Simulation summary

| Crystal | Symmetry | Case | Functional | Remark | Result | experiment |
|---|---|---|---|---|---|---|
| Ga2SeS | - | sheet | r2SCAN meta-GGA | doubtful | EA 3.7 eV | - |
| (11$\bar{2}$0)-oriented rhombohedral lead silicide PbSi$_9$ surface | No. 160 | 7.9 Å slab | r2SCAN meta-GGA | - | WF 4.7 eV | - |
| orthorhombic Ge$_2$N$_2$O | No. 36 | - | DFT (PBE) | - | a-axis lattice constant 9.436 Å; lattice constant b 5.844 Å; lattice constant c 5.182 Å; calculated density 4.399 g/cm3; ⟨d$_{NN}$⟩ 1.806 Å; mean separation ⟨d⟩ between germanium and its 4 closest neighbors 1.832 Å | a = 9.312, b = 5.755, c = 5.105 Å (time-of-flight neutron diffraction, on the paper's own axes) |
| monoclinic AlSi$_5$Ge$_6$ | No. 8 | large pair separation | DFT (PBE) | - | energy change ΔE on forming the pair from isolated defects 0.150 eV | - |
| (10$\bar{1}$0)-oriented trigonal Al-Cu compound Al$_2$Cu surface | No. 164 | 4.9 Å slab | DFT (PBEsol) | - | specific surface energy 1.2 J m-2 | - |
| triclinic Hf$_2$Sn$_2$S$_5$Se$_2$Te | No. 1 | - | r2SCAN meta-GGA | doubtful: it includes the strain energy of another functional's geometry | formation energy per atom -1.0 eV atom⁻¹ | - |
| orthorhombic Pt$_2$GeSi | No. 31 | - | DFT (PBEsol) | - | a-axis lattice constant 3.626 Å; lattice constant b 5.708 Å; lattice constant c 6.003 Å; calculated density 13.12 g/cm3; ⟨d$_{NN}$⟩ 2.458 Å; mean separation ⟨d⟩ between platinum and its 10 closest neighbors 2.703 Å | - |
| RuIr | P-6m2 | - | DFT-LDA | - | average DOS within approximately ±0.4 eV of the Fermi level 0.924 states/eV per atom | - |
| SnSiO4 | C2221 | - | DFT (PBEsol) | - | Voigt–Reuss–Hill shear modulus 15.80 GPa; isotropic Young's modulus in the Voigt–Reuss–Hill (VRH) scheme 30.56 GPa | - |
| (110)-oriented cubic sodium telluride Na$_2$Te surface | No. 225 | 15.5 Å slab | DFT-LDA | - | ionization energy 4.9 eV | - |
| monoclinic barium strontium calcium fluoride BaSrCa$_2$F$_8$ | No. 10 | - | DFT (PBEsol) | - | calculated density 4.087 g/cm3; ⟨d$_{NN}$⟩ 2.387 Å; a-axis lattice constant 6.967 Å; lattice constant b 4.033 Å; lattice constant c 7.024 Å; lattice parameter β (conventional cell) 109.8 degrees | - |
| cubic Rh-Bi compound Rh$_2$Bi | No. 225 | - | rev-vdW-DF2 | - | average DOS within approximately ±0.4 eV of the Fermi level 0.507 states/eV per atom | - |
| orthorhombic magnesium indium aluminum oxide MgInAlO$_4$ | No. 74 | germanium dopant on an indium site (Ge$_{In}$), 1 out of 4 | r2SCAN meta-GGA | - | calculated maximum bandgap in the neighbourhood of the Fermi energy 3.300 eV; calculated HOMO-LUMO gap 0.000 eV | - |
| monoclinic Ga$_2$Al$_3$P$_4$As | No. 8 | neutral gallium-on-phosphorus antisite defect (Ga$_{P}$) (site 3 of 4), 30 atoms per supercell | DFT (PBE) | doubtful: the moment doesn't fit the electron count, so bands are partly filled on this k-mesh | net spin magnetization integrated over the cell 1.002 Bohr magnetons; highest spin moment of any atom 0.133 Bohr magnetons | - |
| tetragonal hafnium titanium nitride HfTiN$_2$ | No. 123 | carbon dopant on a nitrogen site (C$_{N}$) (next to 2 Hf and 4 Ti), x_C = 25% | DFT (PBE) | - | average DOS within approximately ±0.4 eV of the Fermi level 0.350 states/eV per atom | - |
| costibite CoSbS | Pmn21 | (100) surface, 7.2 Å film | DFT (PBE) | - | average DOS within approximately ±0.2 eV of the Fermi level 0.801 states/eV per atom | - |
| NaCl-type ZrAs | - | neutral missing arsenic atom (v$_{As}$), 32 atoms per supercell | DFT-LDA | - | average DOS within approximately ±0.4 eV of the Fermi level 0.507 states/eV per atom | - |
| 3R-MoSSe | No. 160 | two-dimensional structure, 1L | PBE+D3(BJ) | - | cleavage energy 0.6 J m-2 | - |
| trigonal In$_2$Ga$_4$P$_3$As$_3$ | No. 156 | tin dopant on an indium site (Sn$_{In}$) (next to 4 As), 1 out of 6 | DFT (PBE) | doubtful | net spin magnetization integrated over the cell 0.246 Bohr magnetons; highest spin moment of any atom 0.035 Bohr magnetons | - |
| triclinic SnGeSi$_2$O$_8$ | No. 1 | - | MACE-MPA-0 (machine-learned potential) | - | bulk modulus K 37 GPa | - |
| hexagonal Zn-Ag compound ZnAg$_3$ | No. 194 | neutral interstitial carbon (C$_{i}$), 24 atoms per supercell | r²SCAN+D3(BJ) | doubtful | average DOS within approximately ±0.4 eV of the Fermi level 0.264 states/eV per atom | - |
| tetragonal V-Mn-Fe compound V$_2$MnFe | No. 123 | - | DFT (PBE) | - | average DOS within approximately ±0.4 eV of the Fermi level 0.899 states/eV per atom; spin polarization ratio near the Fermi energy 32.48 %; highest spin moment of any atom 0.897 Bohr magnetons | - |
| (0001)-oriented rhombohedral indium gallium oxide InGaO$_3$ surface | No. 148 | 19.1 Å slab | DFT (PBEsol) | - | EA 4.8 eV | - |
| NaMoO3 | R-3c | - | DFT (PBE) | - | average DOS within approximately ±0.4 eV of the Fermi level 0.217 states/eV per atom | - |